Simulation summary

Ni (space group Fm-3m)
functional: WC
atomic volume: 10 A^3/atom
measured: volume = 10.94 Å³/atom (293 K, diffraction)

W3S5Te (space group Cm)
functional: PBE+D3(BJ)
atomic volume: 19 A^3/atom

NaLiGe2Si2N6 (space group Cm)
functional: PET-OMAD-S (machine-learned potential)
atomic volume: 11 A^3/atom

GaAlP2 (space group Pmc2_1)
functional: MACE-MPA-0 (machine-learned potential)
atomic volume: 21 A^3/atom

SrHf3O6 (space group R3m)
functional: PBE
atomic volume: 13 A^3/atom

Sc3In2GaN6 (space group P3m1)
functional: PBEsol
atomic volume: 14 A^3/atom

Ga2Al2Bi3As (space group Fmm2)
functional: PBEsol
atomic volume: 29 A^3/atom

BaSrHf2O6 (space group Imm2)
functional: MACE-MPA-0 (machine-learned potential)
atomic volume: 14 A^3/atom

Zn2SeS (space group P2)
functional: PBEsol
atomic volume: 19 A^3/atom

KHgAs (space group P6_3/mmc)
functional: PET-MAD-S 1.6 (machine-learned potential)
atomic volume: 30 A^3/atom
measured: volume = 29.24 Å³/atom (diffraction)

Zr3TeS2 (space group R32)
functional: PBE
atomic volume: 20 A^3/atom

B11 ZrAg
functional: LDA
atomic volume: 19 A^3/atom
measured: volume = 19.85 Å³/atom (diffraction)

rock-salt SnSe
functional: WC
atomic volume: 26 A^3/atom
measured: volume = 27.27 Å³/atom (diffraction)

PdAu2 (space group I4/mmm)
functional: PBE
atomic volume: 17 A^3/atom

alpha-Sn (space group Fd-3m)
functional: PBEsol
atomic volume: 35 A^3/atom
measured: volume = 34.19 Å³/atom (diffraction)

CdZnSeTe (space group P3m1)
functional: Stillinger-Weber (force field)
atomic volume: 28 A^3/atom